Simulation summary

According to GGA-PBEsol, rhombohedral CoPt2Cu2 (space group #160) has a volume of 12.9 Å³ per atom.
According to MACE-MPA-0 (machine-learned potential), orthorhombic PdAuIn4Sb4 (space group #21) has a volume of 25.9 Å³ per atom.
At the GGA-PBEsol level, Zn2SiO4 (space group I-42d) (-1% biaxial strain in the (001) plane) shows a volume of 11.1 Å³ per atom. When unstrained Zn2SiO4 (R-3) is measured, the volume is 12.42 Å³/atom (diffraction).
At the EAM (force field) level, orthorhombic ordered W0.5Mo0.5 (space group #65) (under biaxial strain of -3% in the (001) plane) shows a volume of 15.3 Å³ per atom.
At the GGA-PBE level, orthorhombic ordered Zr0.5Ti0.5H (space group #47) (under biaxial strain of +1% in the (010) plane) shows a volume of 11.7 Å³ per atom.
According to Tersoff (force field), hexagonal SiO2 (silica) (space group #180) has a volume of 14.3 Å³ per atom. In the lab, it shows a volume of 13.23 Å³/atom (diffraction).
At the rev-vdW-DF2 level, monoclinic Sn4AsF4Cl (space group #8) (at a pressure of 4.5 GPa) shows a volume of 18.4 Å³ per atom.
At the GFN1-xTB (tight binding) level, trigonal ordered Ge0.625Sn0.375 (space group #156) (under biaxial strain of -1% in the (11-20) plane) shows a volume of 27.0 Å³ per atom.
At the GFN1-xTB (tight binding) level, trigonal ordered Sn0.5Ge0.5 (space group #156) shows a volume of 28.5 Å³ per atom.
According to r²SCAN, orthorhombic ordered AlP0.8As0.2 (space group #44) has a volume of 21.0 Å³ per atom.
According to r²SCAN, tetragonal hafnium oxide has a volume of 11.1 Å³ per atom. Experimentally, HfO2 (P21/c) has a volume of 11.53 Å³/atom (diffraction).
At the MACE-MPA-0 (machine-learned potential) level, CuAu-ordered GaAs0.5Sb0.5 (space group #115) (under biaxial strain of +2.4% in the (001) plane) shows a volume of 27.3 Å³ per atom.
According to r²SCAN, orthorhombic ordered Sn0.5Ge0.25Si0.25Te2 (space group #47) has a volume of 32.7 Å³ per atom.
According to MACE-MPA-0 (machine-learned potential), orthorhombic InAlO3 (space group #74) has a volume of 10.3 Å³ per atom.
At the revTPSS level, trigonal ordered In0.5Al0.5N (space group #156) shows a volume of 13.1 Å³ per atom.
At the GGA-PBEsol level, monoclinic ordered Cd0.2Zn0.8O (space group #8) shows a volume of 12.6 Å³ per atom.